Computed values

* PdCsO6Br in P312, #149: PBEsol+DMFT largest lasting moment of a d shell in the paramagnet 0.023 μB, largest instantaneous moment of a d shell 1.124 μB
* SrCuSeF in P4/nmm, +0.75% biaxial strain in the (001) plane: RS-DDH onset of strong absorption (10 per μm) 3.568 eV, reflectance at 589 nm 16.94 %, refractive index at 589 nm 2.399, extinction coefficient at 589 nm 0.000, refractive index at 193 nm 2.157, extinction coefficient at 193 nm 1.212
* AlGa7Te2Se6 in P3m1, #156: GLLB-SC mean electron effective mass 0.45 m_e
* ReLi3O4 in Imm2, #44: MACE-MPA-0+D3(BJ) (machine-learned potential) formation energy -1.8 eV/atom
* half-Heusler NiYSb, -0.8% biaxial strain in the (001) plane: GGA-PBEsol volume 20 Å³/atom; vs measured: unstrained NiYSb (F-43m): volume 20.96 Å³/atom (diffraction)
* MoZr2Li in P4/mmm, #123: TM (remark: doubtful: it relaxed to a cell whose proportions differ from the given one's by over 8%) density of states within about 0.2 eV of the Fermi level 1.096 states/eV per atom, mean Fermi velocity 2.909 10⁵ m/s
* CuRu4 in I4/m, #87, +5.4% shear strain between [100] and [001]: LDA (VWN) density of states within about 0.2 eV of the Fermi level 1.218 states/eV per atom
* Al2In2SbAs3 in Cmmm, #65: rMS-RPBEl reflectance at 589 nm 59.09 %, refractive index at 589 nm 5.062, refractive index at 193 nm 0.884, extinction coefficient at 193 nm 2.375